NiCu (space group Pnma), (100) face, 7.0 Å film / MEAM (force field) / surface energy σ: 1.58 J/m2
Ta5WMo4 (space group P4/mmm), (110) surface, 9.0 Å film / LDA / calculated bandgap: 0.00 eV
RuAgCu$_2$, slab model of the (11$\bar{2}$0) surface, about 8 Å thick / r2SCAN (remark: doubtful) / vacuum work function: 4.27 eV
Y6Ge2BiTe3 (space group C2/m), neutral Bi-on-Te antisite (site 1 of 2), 36-atom cell, from the pure elements / PBEsol (remark: doubtful: it relaxed to a cell whose proportions differ from the given one's by over 8%) / energy of formation: 1.17 eV
HfFe5 (space group F-43m), neutral Hf vacancy, 24-atom cell, Fe-rich / N12 (remark: doubtful: it includes the strain energy of another functional's geometry) / energy of formation: 4.81 eV
Cs$_4$RhO$_4$ (space group I4/m), (100) face, 4.3 Å film / r2SCAN (remark: not the ground state) / E$_{vac}$ − E$_{CBM}$: 1.04 eV
UPd2Si2 (space group Fmmm), Co substitutional on Pd (Co_Pd), 1 in 12 / PBEsol / lattice parameter along the a axis: 5.626 Å / unit-cell parameter b: 5.637 Å / lattice parameter c: 10.21 Å / doped-site bond distance d$_{avg}$, averaged over the 4 nearest neighbours: 2.342 Å / change in average atomic volume: -1.202 %
H$_4$Mn$_2$P$_2$SO$_9$ (space group P1), close pair / CHGNet 0.3.0 (machine-learned potential) (remark: not the ground state) / E(pair) − E(isolated defects): 0.101 eV
K$_2$Hg$_2$SO$_3$Cl$_4$ (space group P2$_1$/m), In-for-Hg substitution (In$_{Hg}$) (next to 2 Cl), 1 in 4 / PBEsol / ΔE$_{sub}$: -0.44 eV
CrPdP (space group P$\bar{6}$2m), (10$\bar{1}$0) face, 21.9 Å film / r2SCAN / surface energy σ: 1.36 J/m2
InAl2C (space group P63/mmc) / PET-OMAD-S (machine-learned potential) / c$_{44}$: 8.42 GPa / Poisson's ratio ν$_H$ in the Hill approximation: 0.341 / polycrystalline P-wave velocity: 5.503 km s⁻¹ / v$_t$ (polycrystal): 2.701 km s⁻¹ / elastic Debye temperature θ$_D$: 368.8 K
InGaSe2 (space group P3m1), sheet, 2 layers / r2SCAN+D3(BJ) / E$_{vac}$ − E$_{CBM}$: 4.45 eV
V$_2$WCr$_3$ (space group Cmmm), (100) face, 6.2 Å film / HSE06 / calculated bandgap: 0.00 eV
GaAl$_2$B$_2$N$_5$ (space group Imm2) / r2SCAN / formation enthalpy: -1.05 eV/atom
CaInClBr$_2$ (space group Cmcm) / PBEsol / v$_t$ (polycrystal): 1.618 km s⁻¹ / elastic Debye temperature θ$_D$: 173.7 K
Rh$_5$SiGe$_2$ (space group Pmc2$_1$) / rMS-RPBEl (remark: doubtful: it includes the strain energy of another functional's geometry) / formation enthalpy: -0.59 eV/atom
Y$_3$Ag$_3$Ga$_8$ (space group C2/m), La-for-Y substitution (La$_{Y}$) (17-fold site), 1 in 6 / r2SCAN+SOC / electronic DOS in a window of about ±0.4 eV centered on the Fermi energy: 0.265 states/eV per atom
KYRuH6 (space group F-43m), Rb substituting for K, 1 in 8 / LDA (remark: doubtful: it includes the strain energy of another functional's geometry) / ΔE$_{sub}$: 0.89 eV
TaWMo (space group I4mm), (100) face, 12.7 Å film / HISS+SOC / calculated bandgap: 0.00 eV
Hf3Ir3GaGe2 (space group P-62m), (10-10) surface, 16.9 Å film / HSE06 / calculated bandgap: 0.00 eV
In5AlP2As4 (space group P3m1), neutral P vacancy (next to 4 In), 48-atom cell, from the pure elements / HSE06 (remark: doubtful: it includes the strain energy of another functional's geometry) / energy of formation: 2.74 eV
TaNbRu$_4$Rh$_2$ (space group P4/mmm) / PBEsol / electronic DOS in a window of about ±0.4 eV centered on the Fermi energy: 0.934 states/eV per atom
Ge2SeTe (space group Cm), (010) surface, 10.1 Å film / PBEsol / E$_{vac}$ − E$_{CBM}$: 4.24 eV
La$_2$Fe$_3$ (space group P$\bar{3}$m1), (10$\bar{1}$0) face, 3.5 Å film / PBEsol+DMFT / largest persistent d-electron local moment in the paramagnet: 2.135 μ_B / largest equal-time local magnetic moment of any d shell: 2.519 μ_B
BaHfS3 (space group R-3c), neutral S vacancy, 30-atom cell, from the pure elements / HSE06 (remark: doubtful: it includes the strain energy of another functional's geometry) / energy of formation: 3.76 eV
IrPt$_3$ (space group Pm$\bar{3}$m), Rh-for-Ir substitution (Rh$_{Ir}$), 1 in 8 / r2SCAN+rVV10 / electronic DOS in a window of about ±0.4 eV centered on the Fermi energy: 1.349 states/eV per atom
2H delafossite AgAlO$_2$, As-for-Al substitution (As$_{Al}$), 25% As / PBEsol / calculated maximum gap around the Fermi energy: 0.875 eV / calculated energy gap between occupied and unoccupied states: 0.875 eV; vs experimental value: undoped AgAlO2 (Pna21): band gap = 2.8 eV (powder)
Ru4Co3Ir5 (space group C2) / r2SCAN+rVV10 (remark: doubtful: it includes the strain energy of another functional's geometry) / excess enthalpy over a mechanical mixture of Immm RuCo$_2$ and Immm RuIr$_2$: -38.65 meV atom⁻¹
Sc3Ir2Co (space group P-3m1) / HSE06 / electronic DOS in a window of about ±0.4 eV centered on the Fermi energy: 0.280 states/eV per atom / degree of spin polarisation around E$_F$: 3.97 % / maximum site-projected spin moment: 1.608 μ_B
CaMo2O6 (space group C2/m) / PET-OMat-S (machine-learned potential) (remark: doubtful: it relaxed to a cell whose proportions differ from the given one's by over 8%) / Hill shear modulus: 30.60 GPa / E$_{VRH}$: 76.67 GPa / largest normal-mode wavenumber at the simulation cell's Brillouin-zone center: 867.0 1/cm / Poisson's ratio ν$_H$ in the Hill approximation: 0.253 / polycrystalline P-wave velocity: 5.121 km s⁻¹ / v$_t$ (polycrystal): 2.945 km s⁻¹
MnFe$_7$ (space group I4/mmm) / PBEsol / electronic DOS in a window of about ±0.4 eV centered on the Fermi energy: 1.034 states/eV per atom / degree of spin polarisation around E$_F$: 40.51 % / maximum site-projected spin moment: 2.296 μ_B
In$_2$NP (space group P3m1), neutral interstitial H atom (H$_{i}$), 36-atom cell / OFR2 / calculated energy gap between occupied and unoccupied states: 0.000 eV